{"compound": "Ti2CN", "space_group": "R-3m", "method": "r2SCAN", "electronic DOS in a window of about ±0.2 eV centered on the Fermi energy [states/eV per atom]": 0.304, "average v_F [10⁵ m/s]": 6.463}
{"compound": "Na2CoSi2O6", "space_group": "Fdd2", "method": "PBE+U", "V/N [Å³/atom]": 13.4}
{"compound": "WTeCrMoS12", "space_group": "P4", "method": "PBEsol", "density [g/cm^3]": 3.418, "average nearest-neighbor distance [Å]": 2.158, "cell length a [Å]": 5.766, "unit-cell parameter c [Å]": 12.33, "mean radius of the first coordination shell around the sulfur site [Å]": 2.345}
{"compound": "Sb2SeTe2", "space_group": "R3m", "method": "PBE+D3(BJ)", "cell length a [Å]": 4.193, "unit-cell parameter c [Å]": 29.09, "density [g/cm^3]": 6.496, "average nearest-neighbor distance [Å]": 2.953, "shortest Te nearest-neighbour distance [Å]": 2.984, "longest Te–neighbour distance in the first coordination sphere [Å]": 3.173}
{"compound": "ScTiN2", "space_group": "Pmmn", "system": "+2% uniaxial strain along [010]", "method": "PBE", "cell length a [Å]": 3.069, "lattice parameter b [Å]": 4.469, "unit-cell parameter c [Å]": 6.176, "density [g/cm^3]": 4.737, "average nearest-neighbor distance [Å]": 2.148, "shortest Sc nearest-neighbour distance [Å]": 2.207}
{"compound": "Sr3CoSi2O8", "space_group": "C2/c", "method": "r2SCAN", "highest spin magnetic moment among all atomic sites [μB]": 2.720}
{"compound": "Zr2SiGe", "space_group": "Immm", "system": "on the lattice of Ti2SiGe", "method": "vdW-DF-cx", "electronic DOS in a window of about ±0.2 eV centered on the Fermi energy [states/eV per atom]": 0.405, "average v_F [10⁵ m/s]": 5.646}
{"compound": "ScN", "space_group": "P6_3/mmc", "system": "started as P63/mmc", "observed": "ScN (Fm-3m): volume 10.94 Å³/atom (diffraction)", "method": "MACE-MPA-0 (machine-learned potential)", "V/N [Å³/atom]": 11.4}
{"compound": "Ni9Al2Ge", "space_group": "P4/mmm", "system": "+1.5% biaxial strain in the (100) plane", "method": "r2SCAN", "magnetic moment [μB/atom]": 0.18}
{"compound": "beta-SrSi2", "space_group": "I41/amd", "system": "-2.4% uniaxial strain along [001]", "method": "PBE", "electronic DOS in a window of about ±0.2 eV centered on the Fermi energy [states/eV per atom]": 0.310, "E_strain [meV/atom]": 5.745, "uniaxial normal stress (compression negative) [GPa]": -3.430}
{"compound": "VPtSSe3", "space_group": "P3m1", "method": "rev-vdW-DF2", "electronic DOS in a window of about ±0.2 eV centered on the Fermi energy [states/eV per atom]": 0.480, "spin polarization near E_F [%]": 75.90, "highest spin magnetic moment among all atomic sites [μB]": 1.354}
{"compound": "MgHfTiO5", "space_group": "Amm2", "system": "-1.2% uniaxial strain along [001]", "method": "vdW-DF", "theoretical E_g^dir [eV]": 3.257}